{"formula": "PbSb2Te4", "case": "nanosheet", "xc": "HSE03", "calculated bandgap energy [eV]": 1.03}
{"formula": "ilmenite-type manganese metagermanate", "case": "at 20 GPa", "xc": "WC", "maximum site-projected spin moment [Bohr magnetons]": 4.234, "experiment": "MnGeO3 (R-3) at ambient pressure: ordered moment = 4.6 μB (for Mn, 4.2 K, time-of-flight neutron powder diffraction)"}
{"formula": "D022-Ga3Ti", "sg": "I4/mmm", "case": "(100) plane strained biaxially by +1.6%", "xc": "DFT-LDA", "density of states within about 0.2 eV of the Fermi energy [states/eV per atom]": 0.351, "mean magnitude of the group velocity on the Fermi surface [10⁵ m/s]": 5.616}
{"formula": "Sn2GeSi5", "sg": "P-42m", "xc": "SevenNet-0 (machine-learned potential)", "isotropic shear modulus μ (Hill approximation) [GPa]": 26.70, "E_Hill [GPa]": 70.49, "c11 [GPa]": 96.48, "c12 [GPa]": 48.39, "c13 [GPa]": 51.73, "c33 [GPa]": 90.95}
{"formula": "hexagonal K3Bi", "sg": "P63/mmc", "xc": "PET-OMAD-S+D3(BJ) (machine-learned potential)", "isotropic shear modulus μ (Hill approximation) [GPa]": 7.48, "E_Hill [GPa]": 18.75, "c11 [GPa]": 26.73, "c12 [GPa]": 10.22, "c13 [GPa]": 2.83, "c33 [GPa]": 29.21}
{"formula": "α-aluminum oxide", "sg": "R-3c", "case": "(0001) plane strained biaxially by -3.6%", "xc": "MACE-MPA-0 (machine-learned potential)", "V/N [Å3/atom]": 8.3, "experiment": "unstrained Al2O3 (R-3c): volume = 8.47 Å³/atom (diffraction)"}
{"formula": "Fe6CoPt", "sg": "P4/mmm", "case": "+1.6% biaxial strain in the (100) plane", "xc": "DFT (PBEsol)", "V/N [Å3/atom]": 12.0}
{"formula": "calcium selenide", "sg": "Fm-3m", "case": "at the lattice parameters of CaS", "xc": "GLLB-SC", "calculated minimum direct energy gap [eV]": 4.557, "experiment": "unstrained CaSe (Fm-3m): smallest direct gap = 4.9 eV"}
{"formula": "Al4NPSb2", "sg": "R3m", "xc": "DFT (PBE)", "remark": "doubtful: it includes the strain energy of another functional's geometry", "formation enthalpy [eV per atom]": -0.14}
{"formula": "In3NTe3", "sg": "P-62m", "xc": "PET-OMat-S (machine-learned potential)", "formation enthalpy [eV per atom]": 0.17}
{"formula": "Ge3Si5C4", "sg": "Pm", "xc": "MACE-MPA-0 (machine-learned potential)", "remark": "doubtful: it relaxed to a cell whose proportions differ from the given one's by over 8%", "bulk modulus B_0 [GPa]": 121}
{"formula": "AlGa2B2N5", "sg": "Imm2", "case": "-3.6% equibiaxial strain in (001), other strain components zero", "xc": "rVV10", "mean nearest-neighbour (NN) spacing [Å]": 1.669, "shortest Ga–X distance (X in the first shell) [Å]": 1.892, "maximum first-shell bond length around gallium [Å]": 1.905}